First-principles data

Task: estimate the PBEsol result for V2O5 in Fdd2.
Answer: calculated least direct gap 2.88 eV
Experimentally, V2O5 (Pmmn) has a smallest direct gap of 2.3 eV (powder, diffuse reflectance).

Q: What does DD-r²SCANH with spin-orbit coupling give for Lu2Sr3O5Cl2 in I4/mmm, no. 139?
A: The excess of the least direct gap over the band gap by DD-r2SCANH is 0.00 eV.

Task: estimate the r2SCAN result for TcKF6 in R-3, no. 148.
Answer: bulk modulus 20 GPa

Task: estimate the r²SCAN+rVV10 result for ScCsI3 in P6_3/mmc, no. 194.
Answer: energy of formation -1.54 eV/atom

Task: estimate the rev-vdW-DF2 result for AuICl in I-42d.
Answer: energy of formation -0.19 eV/atom

Q: What does r2SCAN give for Ni2MnTa in I-4m2, no. 119?
A: The energy of formation is -0.18 eV/atom.

Q: What does r²SCAN+rVV10 give for AuK2As in P-3m1, no. 164?
A: The volume is 29.2 Å³/atom.

Q: What does r2SCAN give for Ru4Mg3Sb3 in I4/mmm, no. 139?
A: The net moment is 0.00 μB/atom.

Q: What does HSEsol give for GeAsSe in Pnna, no. 52?
A: The calculated band gap is 2.36 eV.

Q: What does r2SCAN give for La3Mn2Al3O12 in R3?
A: The calculated least direct gap is 2.24 eV.

Task: estimate the r²SCAN+U result for manganese orthoborate (Mn3(BO3)2) in C2/m, no. 12.
Answer: largest atomic moment 4.28 μB, magnetisation 0.00 T and lead of parallel spins over the best other order -20 meV per magnetic atom

Task: estimate the r²SCAN+rVV10 result for MgTl2Te2 in P-3m1, no. 164.
Answer: net moment 0.00 μB/atom

Q: What does r²SCAN+rVV10 give for CrNaI3 in Pnma, no. 62?
A: The energy of formation is -0.89 eV/atom.

Task: estimate the G0W0 with the Bethe-Salpeter equation (from r²SCAN) result for BeCaSiO4 in P-1, no. 2.
Answer: calculated optical gap by G0W0 and the Bethe-Salpeter equation 7.99 eV, energy of the lowest direct exciton by G0W0 and the Bethe-Salpeter equation 8.03 eV and calculated binding energy of the exciton that the optical gap counts 0.69 eV

Task: estimate the r2SCAN result for TcLi in P-6m2, no. 187 (spin polarization neglected).
Answer: bulk modulus 79 GPa

Q: What does r2SCAN give for Pd2CsF6 in Imma, no. 74?
A: The energy of formation is -1.86 eV/atom.

Task: estimate the r²SCAN+U+rVV10 result for tungsten oxytetrafluoride (WOF4) in I4, no. 79.
Answer: strongest infrared line 889 cm⁻¹, strength of the strongest infrared line 1201 km/mol per formula unit, strength per volume of all the infrared lines 31.56 km/mol per Å³, share of the strongest infrared line in the strength of all 48 % and highest vibration at Γ, without the longitudinal shift 889 cm⁻¹

Task: estimate the r2SCAN result for NbScGe in P-62m, no. 189.
Answer: net moment 0.00 μB/atom

Task: estimate the the learned potential PET-MAD, at its own relaxed structure and not DFT's result for rubidium lead trichloride (RbPbCl3) in Amm2, no. 38.
Answer: volume in a learned potential, at its own relaxed structure 30.13 Å³ per atom, formation energy in a learned potential, at its own relaxed structures -1.716 eV per atom and energy above rivals in a learned potential, at its own relaxed structures 52 meV per atom

Task: estimate the r2SCAN result for Ni2MnVSb2 in R3m, no. 160.
Answer: density 7.63 g/cm³, energy above competing phases 0 meV/atom, cohesive energy 4.04 eV/atom and states at Fermi level 0.63 per eV per atom

Task: estimate the optB86b-vdW result for KTe3 in Cmcm, no. 63.
Answer: calculated band gap 0.00 eV

Task: estimate the r2SCAN result for SnZr5Sb3 in Cmcm, no. 63.
Answer: energy of formation -0.76 eV/atom

Q: What does r2SCAN give for Ni3Na2O6 in C2/m, no. 12?
A: The density is 4.62 g/cm³, the energy above competing phases is -6 meV/atom and the cohesive energy is 4.33 eV/atom.

Task: estimate the HSE06 result for orthorhombic perovskite lanthanum gallate.
Answer: calculated least direct gap 5.50 eV
Measurements on it find a band gap of 4.4 eV.

Q: What does r2SCAN give for Mn4Ni3CaO12 in R3, no. 146?
A: The net moment is 0.30 μB/atom.

Task: estimate the PBE result for EuGd2O4 in Cmcm.
Answer: density 8.17 g/cm³, energy above competing phases 52 meV/atom, cohesive energy 6.33 eV/atom and states at Fermi level 0.26 per eV per atom

Task: estimate the a fit to the RPA's screening (on r²SCAN's bands) result for (C2H3N)2(Br2) in C2/m, no. 12.
Answer: inverse range of the screening 1.24 Å⁻¹

Q: What does r2SCAN give for InTl2NaSe4 in I422, no. 97?
A: The volume is 27.3 Å³/atom.

Q: What does DD-r²SCANH with spin-orbit coupling give for Ag2HgI4 in I-4?
A: The calculated band gap is 2.43 eV.
In experiments on Ag2HgI4 (I-4), the band gap is 2.45 eV (nanostructure, diffuse reflectance).

Task: estimate the HSE06 result for CsCl-type potassium iodide.
Answer: calculated band gap 4.31 eV
When KI (rocksalt, Fm-3m) is measured, the band gap is 6.3 eV (80 K, direct, Γ15(3/2)-Γ1 interband threshold, optical absorption).

Q: What does r²SCAN+rVV10 give for PbCsAs in P6_3mc, no. 186?
A: The volume is 37.1 Å³/atom.

Q: What does r²SCAN+D4 give for HgSi2H6 in Pnnm?
A: The lattice energy is 73.7 kJ/mol.